First-principles data

formula; space group; method; shear modulus [GPa]; Young's modulus [GPa]; Poisson ratio; density [g/cm³]; hydrostatic bulk modulus [GPa]; universal anisotropy index; measured
titanite-type NaTiO(PO4); -; r2SCAN meta-GGA; 58.5; 146; 0.25; 3.35; 91.5; 0.78; -
triclinic C10H8BiCl3N2; P-1, #2; r²SCAN+rVV10; 8.5; 22.2; 0.31; 2.51; 13.4; 18; -
tetragonal Y-Ti-Ga compound YTi2Ga2; I4/mmm, #139; r2SCAN meta-GGA; 44.7; 116; 0.29; 5.47; 91.5; 3.3; -
SnSi23; Pm-3n; r2SCAN meta-GGA; 49.3; 124; 0.25; 2.39; 83.1; 0.04; -
tetragonal lutetium ruthenium boride (LuRu4B4); I4_1/acd, #142; r2SCAN meta-GGA; 110; 290; 0.32; 10.1; 262; 0.05; density 10.03 g/cm³ (measured density)
monoclinic indium monotelluride (InTe); C2/m, #12; r²SCAN+rVV10; 15.3; 37.9; 0.24; 6.25; 15.0; 7.1; InTe (I4/mcm): density 6.29 g/cm³ (298 K), bulk modulus 28.7 GPa (high-pressure diffraction)
monoclinic Ge2 In1 K1 O6; C2/c, #15; r2SCAN meta-GGA; 48.9; 125; 0.28; 4.89; 96.3; 0.24; -
ZrPdAl5; P4/mmm; r2SCAN meta-GGA; 64.2; 163; 0.27; 4.61; 115; 0.16; -
rhombohedral calcium scandium hafnium sulfide (CaSc2HfS6); R3, #146; r2SCAN meta-GGA; 33.7; 88.6; 0.31; 3.74; 79.2; 0.18; -
cubic ordered In0.75Al0.25As; P-43m, #215; r²SCAN+rVV10; 31.7; 81.7; 0.29; 5.23; 64.3; 0.65; -
triclinic barium zirconium nitride (Ba4ZrN4); P-1, #2; r2SCAN meta-GGA; 20.2; 54.0; 0.34; 5.69; 54.4; 1.2; -
hexagonal Y-Mg-Tl compound YMgTl; P-62m, #189; r2SCAN meta-GGA; 45.1; 108; 0.20; 6.94; 59.7; 0.22; -
Cu6ZnFe2Sn3S12; I-4; r2SCAN meta-GGA; 30.2; 79.9; 0.32; 4.54; 76.0; 0.96; -
monoclinic ordered W0.5Mo0.5; Cm, #8; r2SCAN meta-GGA; 144; 371; 0.29; 14.7; 296; 0.10; -
orthorhombic Ge2 Sc7 Te2; Imm2, #44; r2SCAN meta-GGA; 43.3; 109; 0.26; 4.81; 77.4; 0.36; -
orthorhombic vanadium molybdenum silicide (VMo2Si6); C222, #21; r2SCAN meta-GGA; 169; 398; 0.18; 5.82; 204; 0.02; -
C6H4BF3N2Se; P-1; r²SCAN+rVV10; 7.3; 18.8; 0.29; 2.19; 14.1; 3.5; -
monoclinic dinitrogen tetroxide (N2O4); P2_1/c, #14; r²SCAN+rVV10; 7.2; 18.2; 0.27; 2.09; 13.1; 2.1; "N2O4 (ionic nitrosonium nitrate, orthorhombic, Pna21): bulk modulus 42.3 GPa (298 K, Vinet fit, extrapolated to zero pressure, X-ray diffraction compression); N2O4 (solid, Im-3): density 1.979 g/cm³ (78 K)"
Sr4GeTe5; I4; r²SCAN+rVV10; 21.2; 53.1; 0.25; 4.96; 35.9; 1.7; -
tetragonal hafnium niobium nitride (HfNbN); P4/nmm, #129; r2SCAN meta-GGA; 119; 302; 0.27; 11.2; 219; 0.05; -
triclinic potassium magnesium tungsten oxide (K4MgW3O12); P-1, #2; r2SCAN meta-GGA; 13.9; 35.7; 0.28; 4.36; 24.8; 1.2; -
Ag2Zr3OF12; R-3m; r2SCAN meta-GGA; 37.2; 97.0; 0.30; 5.34; 73.6; 1.1; -
RhIrPd; P-3m1; r2SCAN meta-GGA; 122; 318; 0.30; 15.6; 268; 0.63; -
monoclinic Y-Mg-Cu compound Y2Mg3Cu2; C2/m, #12; r2SCAN meta-GGA; 20.5; 54.9; 0.34; 4.10; 55.0; 3.0; -